First-principles data

Compound	Symmetry	System	Theory	Remark	Result	lab value
trigonal InGa₃Sb₂As₂	P3m1	+1.2% axial strain in the [11̄00] direction	r²SCAN	-	volume 27 Å³ per atom	-
Mn3N2	I4/mmm	+1% biaxial strain in the (001) plane	OFR2	not the ground state	density of states within about 0.2 eV of the Fermi level 0.688 states/eV per atom; spin polarisation near the Fermi level -37.41 %; largest spin moment on one atom 2.838 μB	unstrained Mn3N2 (I4/mmm): ordered moment = 3.4 μB (for Mn, 11 K, neutron powder diffraction)
CrFePt6	P4/mmm	-	LDA (VWN)	-	net moment 0.9 μB per atom	-
Ru12AlSi3	P4/mmm	on the lattice of Ni12AlSi3	HSE06	-	calculated band gap 0.0 eV	-